1. SnZrS₂Se₂, isolated sheet: MACE-MPA-0 (machine-learned potential) formation energy from the elements -0.83 eV/atom
2. Ga₄Te₂SeS (No. 156): PBE+D3(BJ) formation energy from the elements -0.44 eV/atom
3. In₃B₃N₅P (No. 156): SevenNet-l3i5 (machine-learned potential) (remark: doubtful: it includes the strain energy of another functional's geometry) formation energy from the elements 0.14 eV/atom
4. TaNbP₂ (No. 187): optB88-vdW formation energy from the elements -0.95 eV/atom
5. LiMnO₂ (No. 2): DFT (r2SCAN) (remark: doubtful: it includes the strain energy of another functional's geometry) formation energy from the elements -2.22 eV/atom [expt.: LiMnO2 (Pmmn): formation enthalpy -2.175 eV/atom (powder, 300 K)]
6. NaLaTi₂O₆ (No. 123): DFT-PBEsol formation energy from the elements -3.13 eV/atom
7. SnP (I4mm): DFT-PBEsol formation energy from the elements -0.08 eV/atom
8. ScPbAsI₂ (No. 187): r²SCAN+rVV10 formation energy from the elements -0.71 eV/atom
9. SnC₇ (No. 215): PET-OMAD-S (machine-learned potential) formation energy from the elements 1.28 eV/atom
10. ScBN₂ (No. 156): DFT-PBE formation energy from the elements -0.68 eV/atom
11. B₂NP (No. 187): r²SCAN+D3(BJ) (remark: doubtful) formation energy from the elements 0.09 eV/atom
12. Ni₂GeSi (No. 8): DFT (r2SCAN) (remark: doubtful: it includes the strain energy of another functional's geometry) formation energy from the elements -0.35 eV/atom
13. CsPbI₃ (No. 221): DFT-PBEsol formation energy from the elements -1.18 eV/atom [expt.: CsPbI3 (Pnma): formation enthalpy -538.9 kJ/mol, or -1.117 eV/atom (solution calorimetry in DMSO)]
14. Y₄Mn₁₃B₄ (No. 65): DFT-PBE formation energy from the elements 0.10 eV/atom
15. Janus SnSSe (P3m1): rev-vdW-DF2 formation energy from the elements -0.38 eV/atom
16. HfTaTi₂Si₄ (No. 25): vdW-DF-cx (remark: doubtful) formation energy from the elements -0.48 eV/atom
17. Al₃PNSb (No. 156): PET-OMat-S (machine-learned potential) formation energy from the elements -0.31 eV/atom
18. V₂S₃Se (No. 187), P-6m2 order with 20% unlike pairs: DFT (LDA) (remark: doubtful: it includes the strain energy of another functional's geometry) formation energy from the elements -0.98 eV/atom
19. ReWS₄ (No. 164): PBE+D3(BJ) formation energy from the elements -0.66 eV/atom
20. MoMnB8 (P2/m): DFT (LDA) (remark: doubtful: it includes the strain energy of another functional's geometry) formation energy from the elements -0.24 eV/atom
21. MoPbS₄ (No. 65): PBEsol+SOC (remark: doubtful: it includes the strain energy of another functional's geometry) formation energy from the elements -0.15 eV/atom
22. MgSiN₂ (No. 160): MACE-MPA-0+D3(BJ) (machine-learned potential) formation energy from the elements -1.01 eV/atom
23. Au3Cu3Sn2 (Pm): TPSS (remark: doubtful: it includes the strain energy of another functional's geometry) formation energy from the elements -0.03 eV/atom
24. PtCo₂Si₆ (No. 71): DFT (r2SCAN) (remark: doubtful: it includes the strain energy of another functional's geometry) formation energy from the elements -0.43 eV/atom
25. FePI (No. 31): DFT (r2SCAN) formation energy from the elements 0.09 eV/atom
26. CaSn2ZnO4 (P4mm): DFT (LDA) (remark: doubtful: it includes the strain energy of another functional's geometry) formation energy from the elements -1.93 eV/atom
27. Na₅InGe₂ (No. 11): DFT-PBEsol formation energy from the elements -0.09 eV/atom
28. LaCo₄B (No. 191): DFT-PBE formation energy from the elements -0.21 eV/atom
29. HfGeTi₂O₈ (No. 3): DFT-PBE formation energy from the elements -2.76 eV/atom
30. Rb₃CrSi₂O₇ (No. 15): PBE+U formation energy from the elements -2.62 eV/atom
31. PdCoNi₆ (No. 123): SevenNet-l3i5 (machine-learned potential) formation energy from the elements 0.03 eV/atom
32. MnPt₃ (No. 123): DFT-PBE (remark: not the ground state) formation energy from the elements -0.35 eV/atom